Simulation summary

trigonal Li$_3$YSb$_2$ (P$\bar{3}$m1, no. 164) | HSE | calculated min. direct gap 1.37 eV
rhombohedral CsNaBiF$_7$ (R3m, no. 160) | HSEsol | calculated min. direct gap 4.63 eV | crystallographic density D$_x$ 4.89 g/cm^3 | energy above the convex hull of competing phases 79 meV atom⁻¹
monoclinic Al(CO$_3$)(OH) (Cc, no. 9) | HSE | calculated min. direct gap 7.30 eV | crystallographic density D$_x$ 2.33 g/cm^3 | energy above the convex hull of competing phases 37 meV atom⁻¹
pyrochlore lutetium hafnate | r²SCANh | calculated min. direct gap 4.07 eV | calculated E$_g$^SOC 4.00 eV | crystallographic density D$_x$ 9.80 g/cm^3 | energy above the convex hull of competing phases 84 meV atom⁻¹; vs measured: Lu2Hf2O7 (disordered fluorite, Fm-3m): density 9.4 g/cm³ (approximate value)
layered perovskite Ag$_2$La$_2$Ti$_3$O$_{10}$ | HSE | calculated min. direct gap 3.73 eV
orthorhombic Li$_2$TiTeO$_6$ (Pnn2, no. 34) | HSE | calculated min. direct gap 4.23 eV; vs measured: band gap 3.67 eV
orthorhombic Mn$_2$CrVO$_8$ (Immm, no. 71) | r²SCAN+U | calculated min. direct gap 0.32 eV
monoclinic Ni$_9$O$_{10}$ (C2/m, no. 12) | r²SCAN+U | calculated min. direct gap 0.29 eV
tetragonal Tl$_2$AgTaTe$_4$ (I$\bar{4}$2m, no. 121) | HSE | calculated min. direct gap 1.20 eV
beta-tetraphosphorus pentasulfide | HSE | calculated min. direct gap 3.17 eV
Cs3NiO3 (Amm2) | PBE0 | calculated min. direct gap 3.53 eV | crystallographic density D$_x$ 4.73 g/cm^3
cubic RhPS (P2$_1$3, no. 198) | HSE | calculated min. direct gap 2.46 eV
rhombohedral Ga$_4$B$_9$N$_9$Se$_4$ (R$\bar{3}$m, no. 166) | HSE | calculated min. direct gap 2.92 eV
Na2LiAlF6 (P21/c) | PBE0 | calculated min. direct gap 10.55 eV | crystallographic density D$_x$ 3.05 g/cm^3 | energy above the convex hull of competing phases 12 meV atom⁻¹
Er2CuCl7 (C2) | vdW-DF3-opt2 (remark: 4f levels left out) | calculated min. direct gap 2.71 eV
CsSrF3 (Im-3) | HSE | calculated min. direct gap 8.45 eV
distorted inverse spinel lithium copper vanadate | HSE | calculated min. direct gap 3.51 eV; vs measured: optical gap 2.15 eV (single crystal, along b, ellipsometry on cooling)
tetragonal NaMn$_2$CuAs$_2$ (I4$_1$md, no. 109) | r²SCAN | calculated min. direct gap 0.97 eV
orthorhombic NaLi$_2$AgSe$_2$ (Ibam, no. 72) | HSE | calculated min. direct gap 3.46 eV
tetragonal bismuth copper oxytelluride (BiCuOTe) (P4/nmm, no. 129) | HSE | calculated min. direct gap 0.79 eV
B3AsO6 (Pnn2) | HSE | calculated min. direct gap 5.79 eV
Fe2TiO5 (C2/c) | PBE+U | calculated min. direct gap 1.97 eV; vs measured: Fe2TiO5 (alloy, Cmcm): smallest direct gap 2.16 eV (diffuse reflectance)
rhombohedral Na$_3$ScO$_2$(N$_3$)$_2$ (R$\bar{3}$m, no. 166) | r²SCANh | calculated min. direct gap 5.06 eV | crystallographic density D$_x$ 2.60 g/cm^3 | energy above the convex hull of competing phases 42 meV atom⁻¹
NiInCl3 (Pm-3m) | HSE06+D3 | calculated min. direct gap 2.14 eV | crystallographic density D$_x$ 4.21 g/cm^3
trigonal Bi$_2$Ge$_2$Po$_2$Te$_3$ (P3m1, no. 156) | HSE | calculated min. direct gap 0.63 eV
BaSO4 (F-43m) | HSE | calculated min. direct gap 6.12 eV | crystallographic density D$_x$ 3.94 g/cm^3 | energy above the convex hull of competing phases 145 meV atom⁻¹; vs measured: BaSO4 (barite, Pnma): density 4490 kg/m³
Sc2ICl2 (C2/m) | HSE | calculated min. direct gap 1.11 eV
tetragonal Lu$_2$ThWO$_8$ (I$\bar{4}$, no. 82) | HSE | calculated min. direct gap 4.39 eV
orthorhombic lithium tetrafluoroborate (LiBF$_4$) (Cmcm, no. 63) | HSE | calculated min. direct gap 11.40 eV
MnV4O5 (C2/m) | r²SCAN+U | calculated min. direct gap 1.73 eV
monoclinic LiAuI$_3$Br (Pc, no. 7), no spin | r²SCAN+rVV10 | calculated min. direct gap 0.94 eV
CsAg2P (I41/amd) | HSE | calculated min. direct gap 2.00 eV | crystallographic density D$_x$ 4.58 g/cm^3 | energy above the convex hull of competing phases 43 meV atom⁻¹